At the r²SCAN+rVV10 level, a (001)-oriented surface of tetragonal Cs3Rh4Zn2As6 [I4/mmm] shows a work function of 1.56 eV.
At the r2SCAN level, a (001)-oriented surface of tetragonal Zr2CuSb3 [P-4m2] shows a work function of 4.66 eV.
According to r2SCAN, orthorhombic thallium(III) oxychloride [Pmmn] has an electronic permittivity by r2SCAN of 4.66.
According to r²SCAN+rVV10, hexagonal BaAuSi [P6_3/mmc] has a formation energy of -0.65 eV per atom.
At the DFT code (r²SCAN) level, P in Si(001) (strain +3.5%, Δμ_H = −0.04 eV) shows a surface energy of 0.298 J/m², a mean surface stress of 0.119 N/m, a distance to a phase boundary of 0.18 eV and a segregation energy of -0.314 eV.
At the r2SCAN level, monoclinic Li2Ca3S4 [C2/c] shows a formation energy of -2.03 eV per atom.
At the r²SCAN+rVV10 level, cubic Ag2CdCl4 [Fd-3m] shows a density of 4.56 g/cm³ and a cohesive energy of 2.79 eV/atom.
According to vdW-DF3-opt2, CsSb4O6I [P6/mmm] has a calculated band gap of 2.37 eV.
According to r2SCAN, Heusler ScCu2In has a volume of 16.1 Å³ per atom. Measurements on ScCu2In (Fm-3m) find a volume of 16.09 Å³/atom (diffraction).
According to VASP (PBEsol with hybrid band edges), 550 °C-grown GaAs + 50% GaSb alloy (anion share 0.3, Zn dopant at 10^17.5 atoms/cm³) has a log10 of the holes per cm³ of 17.46, a log10 of the solubility per cm³ of 19.58 and a supersaturation of -0.699 eV.
At the r²SCAN+rVV10, against HSE06's band edges level, a tellurium dopant on an iodine site in rhombohedral NaSr4N2I3 [R-3m] shows a defect's donor level, below the conduction-band bottom of 2.15 eV, a defect's acceptor level, above the valence-band top of 0.63 eV and a defect's deepest level, from the nearer band edge of 0.63 eV.
At the r²SCAN+rVV10 level, Ra2TeF2 [I4/mmm] shows a volume of 28.6 Å³ per atom.
At the RPBE level, the (210) surface of LaRhSi [P213] shows an adsorption energy of whole N2 in RPBE of -0.47 eV.
According to PBE, a (110)-oriented surface of CsCl-type OsAl has a work function of 4.88 eV.
According to PBE, a (010)-oriented surface of orthorhombic barium monogermanide [Cmcm] has a work function of 1.77 eV.
At the PBE level, a (001)-oriented surface of tetragonal CaRuSi [P4/nmm] shows a work function of 2.44 eV.
According to r2SCAN, tetragonal Li3Mg2SbTe2 [I-4m2] has a formation energy of -0.96 eV per atom.
At the rev-vdW-DF2 level, cubic strontium titanium oxide shows a formation energy of -3.37 eV per atom. Measurements on it find a formation enthalpy of -1653 kJ/mol (perovskite, galvanic cell measurements).
According to r2SCAN, orthorhombic CaLa3AlSi5 [Amm2] has a formation energy of -0.71 eV per atom.
At the r2SCAN level, tetragonal Ru4AlSi3 [I4/mmm] shows a formation energy of -0.73 eV per atom.
According to HSE06+D3, NbBrCl [R-3] has a formation energy of -1.07 eV per atom.
At the DFT code (LDA) level, H in W with 1000 ppm Os at 300 °C shows a trap's binding energy of 0.120 eV, a log10 of the apparent D in m²/s of -8.382, a log10 of the apparent Sieverts' constant in mol/(m³ Pa^½) of -6.36 and a log10 of the permeability in mol/(m s Pa^½) of -14.74.
At the PBE level, a (0001)-oriented surface of hexagonal LaNi2 [P6/mmm] (without spin polarization) shows a work function of 2.08 eV.
At the HSE06 level, tetragonal hafnium germanate [I4_1/amd] shows a calculated least direct gap of 6.19 eV.
At the PBEsol level, rhombohedral TiBH [R-3m] shows a volume of 7.7 Å³ per atom.
At the DFT code (PBE) level, Pt/Rh(111) at +1% strain, 250 °C, 100 Pa (remark: counted from water less hydrogen) shows an energy of adsorbed O of 1.85 eV.
At the r2SCAN level, tetragonal TaCo2Ni [P4/mmm] shows a magnetic moment of 0.22 μB per atom.
At the r²SCAN+rVV10 level, monoclinic PtIrCl7F [C2] shows a calculated band gap of 1.48 eV.
According to r2SCAN, orthorhombic FeNiSi [Pnma] has a largest atomic moment of 2.32 μB, a magnetisation of 0.00 T, a size of the spin polarisation at Fermi level of 0.0 % and a lead of parallel spins over the best other order of -18 meV per magnetic atom.
At the HSE06 level, layered perovskite K2SrTa2O7 shows a calculated least direct gap of 4.10 eV.
At the VASP (PBEsol with hybrid band edges) level, SnSe with 35% SnS, doped with 10^19.86 cm⁻³ Na, grown at 510 °C with anion share 1 (remark: in holes, at the solubility limit) shows a log10 of the doping limit per cm³ of 20.14.
At the HSE06 level, trigonal GaAlSeS2 [P-3m1] shows a calculated least direct gap of 2.78 eV.